LDA gives WNb2ReS8 (Pmm2) a density of states within about 0.4 eV of the Fermi energy of 0.272 states/eV per atom.
PBE gives ScBi2FeO6 (R3) a formation energy per atom of -1.75 eV atom⁻¹.
PBE predicts that LaYSc2O6 (P-3m1) has a formation energy per atom of -3.51 eV atom⁻¹.
r²SCAN gives ilmenite-type MnNiO3 (+1.5% uniaxial strain parallel to [1-100]) (remark: not the ground state; doubtful) an electron effective mass of 1.74 mₑ.
LDA gives WMoS3Te (P3m1) a formation energy per atom of -0.80 eV atom⁻¹.
PBEsol gives Bi2TiAlO6 (Amm2) (-1% uniaxial strain parallel to [010]) a lattice parameter a of 7.750 Å, a b lattice parameter of 5.424 Å, a lattice parameter c of 5.606 Å, a mass density of 8.298 g cm⁻³, an average nearest-neighbor distance of 1.959 Å and a minimum first-shell distance around O of 1.872 Å.
PBE predicts that TaNbCSi (R3m) has a calculated VBM–CBM gap of 0.00 eV.
MACE-MPA-0 (machine-learned potential) predicts that RuCoGeAl (P4mm) (remark: without LO-TO splitting) has a highest optical phonon frequency at Γ of 331 1/cm.
r2SCAN+rVV10 gives ScGeSbTe4 (R3m) ((0001)-plane biaxial strain: -1%) (remark: doubtful) a density of states within about 0.2 eV of the Fermi energy of 0.062 states/eV per atom.
r²SCAN predicts that ordered Ta0.5Nb0.5N (Cm) has a lattice parameter a of 16.89 Å, a b lattice parameter of 3.240 Å, a lattice parameter c of 5.681 Å, a mass density of 9.674 g cm⁻³, an average nearest-neighbor distance of 2.053 Å and an interaxial angle β in the conventional cell of 90.31 °.
PBEsol gives zinc metastannate (ZnSnO3) (R32) a hole effective mass (harmonic mean over directions) of 1.638 mₑ, a Voigt–Reuss–Hill shear modulus of 56.45 GPa, a Young's modulus (Voigt–Reuss–Hill average) of 152.5 GPa, an elastic tensor component C11 of 273.6 GPa and an elastic tensor component C12 of 153.5 GPa.
GW (G0W0 from PBE) predicts that cubic perovskite lead titanate has a calculated VBM–CBM gap of 2.83 eV.
HSE06@PBE predicts that a nanosheet of gallium telluride (GaTe) (biaxial strain ε_∥ = -1.2%) has a calculated VBM–CBM gap of 2.22 eV.
optB86b-vdW predicts that Pd3TeSe5 (P3m1) has a density of states within about 0.2 eV of the Fermi energy of 0.433 states/eV per atom.
HSE03 gives hafnium oxide (HfO2) (I4/m) a calculated smallest direct gap of 5.880 eV. Experimentally, HfO2 (monoclinic, P21/c) has a smallest direct gap of 5.61 eV (powder, 300 K, diffuse reflectance).
PBEsol predicts that In2Ga2AlAs5 (Imm2) ((001)-plane biaxial strain: +3.6%) has a calculated VBM–CBM gap of 0.00 eV.
LDA gives AlYO3 (P3m1) a lowest zone-centre optic mode frequency (negative when imaginary) of 147.1 1/cm.
PBE predicts that vanadium dioxide(B) (C2/m) ((100)-plane biaxial strain: +2%) has a longest O–X distance (X = first-shell neighbor) of 2.068 Å and a strain perpendicular to the (100) plane of -2.323 %.
GW (G0W0 from PBE) gives lead telluride (PbTe) (P63/mmc) (remark: doubtful: the step to a band edge, which was taken from another method's bands, may not hold here) a calculated smallest direct gap of 0.413 eV. Measurements on PbTe (rocksalt, Fm-3m) find a smallest direct gap of 0.32 eV (300 K, direct).
r²SCAN gives CdSbS2Br (C2/m) (-3% uniaxial strain parallel to [100]) a lattice parameter a of 12.68 Å, a b lattice parameter of 3.968 Å, a lattice parameter c of 9.902 Å, a mass density of 5.045 g cm⁻³, an average nearest-neighbor distance of 2.606 Å and a minimum first-shell distance around S of 2.488 Å. When CdSbS2Br (C2/m) is measured, a = 12.938 Å (293.15 K, X-ray diffraction, on the paper's own axes).
SevenNet-0 (machine-learned potential) gives ZnSnO2 (Pm) (+1.5% biaxial strain in (001), no Poisson relaxation) a strain energy of 1.915 meV atom⁻¹ and a mean in-plane stress σ_∥ (positive = tensile) of 1.175 GPa.
PBEsol predicts that PdPtCl4 (Pc) has a θ_D^el of 107.9 K.
PBEsol gives Ag2CuAl (P4/mmm) (at 16 GPa) a lattice parameter a of 3.867 Å, a lattice parameter c of 3.601 Å, a mass density of 9.444 g cm⁻³, an average nearest-neighbor distance of 2.642 Å, a minimum first-shell distance around Al of 2.642 Å and a longest Al–X distance (X = first-shell neighbor) of 2.734 Å.
PBEsol predicts that ordered Hf0.25Ti0.75O2 (P2/m) has a minimum first-shell distance around Hf of 2.037 Å and a longest Hf–X distance (X = first-shell neighbor) of 2.084 Å.
HSE06@PBE gives Ge2Y2Te5 (P-3m1) a calculated VBM–CBM gap of 1.31 eV.
r²SCAN gives InGaAlAs3 (Cm) a formation energy per atom of -0.49 eV atom⁻¹.
GFN1-xTB (tight binding) gives wurtzite boron phosphide (P63mc) ((0001)-plane biaxial strain: +2%) a volume of 12.4 Å^3/atom. Experimentally, unstrained BP (F-43m) has a volume of 11.68 Å³/atom (diffraction).
PET-OMAD-S (machine-learned potential) gives W3Ag (P2/m) (remark: without LO-TO splitting) a highest optical phonon frequency at Γ of 211 1/cm.
PBE+D3(BJ) gives tellurium dioxide (TeO2) (P212121) (remark: doubtful: it includes the strain energy of another functional's geometry) a structural energy difference relative to the P41212 form of 10.70 meV atom⁻¹.
PBE predicts that ZnAl2P2I2 (C2) has a volume of 28.5 Å^3/atom.
PBEsol gives cadmium sulfide (CdS) (P3m1) a volume of 24.8 Å^3/atom. Experiment gives CdS (F-43m) a volume of 24.81 Å³/atom (diffraction).
PBEsol predicts that cementite-type Cr3C has a formation energy per atom of -0.16 eV atom⁻¹.